First-principles data

orthorhombic Al3GaP2As2 [#42] | PET-OMAD-S (machine-learned potential) | average volume per atom 22 Å³/atom
tetragonal Sc2Ru3Ni3C2 [#115], biaxial ε_∥ = +2%, (001) plane | DFT (PBE) | average volume per atom 13 Å³/atom
trigonal WMoN2 [#156], 12% unlike-species pairs, P3m1 ordering | PET-OMAD-S (machine-learned potential) | average volume per atom 10 Å³/atom
orthorhombic GeSiO4 [#69], at 12 GPa | rigid-ion Morse (force field) | average volume per atom 18 Å³/atom
monoclinic WGeSi [#6], biaxial ε_∥ = -2%, (001) plane | PET-OMAD-S (machine-learned potential) | average volume per atom 14 Å³/atom
trigonal AuIn [#156] | DFT (PBE) | average volume per atom 23 Å³/atom
hexagonal ScYO3 [#194] | DFT (PBE) | average volume per atom 14 Å³/atom
cubic elemental iron (Fe) [#225] | SCAN | average volume per atom 10 Å³/atom [measured: Fe (Im-3m): volume 11.64 Å³/atom (10 K, diffraction)]
orthorhombic Ag3Cu3Sn2 [#38], biaxial ε_∥ = -1.6%, (001) plane | DFT (PBEsol) | average volume per atom 16 Å³/atom
rhombohedral ScIn2AlO6 [#146], 58% unlike-species pairs, R3 ordering | SevenNet-l3i5+D3(BJ) (machine-learned potential) | average volume per atom 11 Å³/atom
rutile tin(IV) oxide, -1.5% axial strain in the [001] direction | rigid-ion Morse (force field) | average volume per atom 12 Å³/atom [measured: unstrained SnO2 (P42/mnm): volume 11.91 Å³/atom (diffraction)]
trigonal In3GaSe2S2 [#156] | PBE+D3(BJ) | average volume per atom 27 Å³/atom